DFT results

AM05 run on cubic VTl3S4 (I-43m) finished: cell parameter a = 7.526 Å; vs observed: a = 7.51 Å
revTPSS run on NbRh3 (Pm-3m) finished: bulk modulus B0 = 284 GPa
revPBE run on CeOs4P12 (Im-3) finished: ΔEf = -0.6 eV atom⁻¹
DFT-PBEsol run on cubic CaRbF3 finished: ΔEf = -3.5 eV atom⁻¹
B3LYP run on Cs2Ag2TiS4 (P42/mcm), on the r2SCAN+rVV10 structure finished: calculated VBM–CBM gap = 2.8 eV; vs observed: band gap = 2.44 eV (optical absorption)
DFT-PBE run on orthorhombic FeBaF4 (Cmc2_1) finished: V/N = 16 Å³ per atom; vs observed: volume = 15.33 Å³/atom (diffraction)
r2SCAN+D3 run on cubic Co3O4 (remark: D3 may have made this false) finished: bulk modulus B0 = 234 GPa; vs observed: bulk modulus = 190 GPa
DFT (r2SCAN) run on cubic BAs (F-43m) (remark: without LO-TO splitting) finished: highest-frequency Γ mode without LO–TO splitting = 698 1/cm; vs observed: highest zone-centre phonon = 698 cm⁻¹ (zinc blende, single crystal, 294 K, Raman spectroscopy)
revPBE run on tetragonal PbLi2GeS4 (I-42m) finished: ΔEf = -0.8 eV atom⁻¹
r2SCAN+D4 run on monoclinic Ta2Ba3Se9 (P2_1/c) finished: V/N = 29 Å³ per atom; vs observed: volume = 28.37 Å³/atom (273 K, diffraction)
MACE-MPA-0 (a learned potential that was trained on PBE), at its own relaxed structure and not DFT's run on GdPd (Cmcm) finished: ΔEf = -0.9 eV atom⁻¹; vs observed: formation enthalpy = -165 kJ/mol (298 K, high temperature calorimetry)
HSE06+D3 run on D022 Pt3V (I4/mmm) finished: ΔEf = -0.6 eV atom⁻¹; vs observed: formation enthalpy = -110 kJ/mol (direct synthesis calorimetry at 1473 K)
PET-OMATPES (a learned potential that was trained on r2SCAN), at its own relaxed structure and not DFT's run on rhombohedral CdCl2 (R-3m) finished: V/N = 26 Å³ per atom; vs observed: volume = 24.94 Å³/atom (diffraction)
SCAN run on cubic Ga4Mn (Im-3m) (remark: in its own antiferromagnetic order) finished: magnetic moment = 0.0 Bohr magnetons per atom
DFT (r2SCAN) run on orthorhombic InGdBa2Te5 (Cmc2_1) finished: V/N = 37 Å³ per atom; vs observed: volume = 35.32 Å³/atom (153 K, diffraction)
DFT (r2SCAN) run on Ni (Fm-3m) finished: rigidity modulus μ of the isotropic aggregate = 110 GPa, Young's modulus (isotropic average) = 283 GPa, effective isotropic Poisson ratio = 0.286, elastic stiffness constant C11 = 314 GPa, elastic stiffness constant C33 = 314 GPa, elastic stiffness constant C44 = 149 GPa; vs observed: shear modulus = 77 GPa (approximate), Young's modulus = 207 GPa (bulk), Poisson's ratio = 0.31 (293 K), C11 = 246.5 GPa (cubic, single crystal, 298 K), C44 = 123.5 GPa (single crystal, 298 K)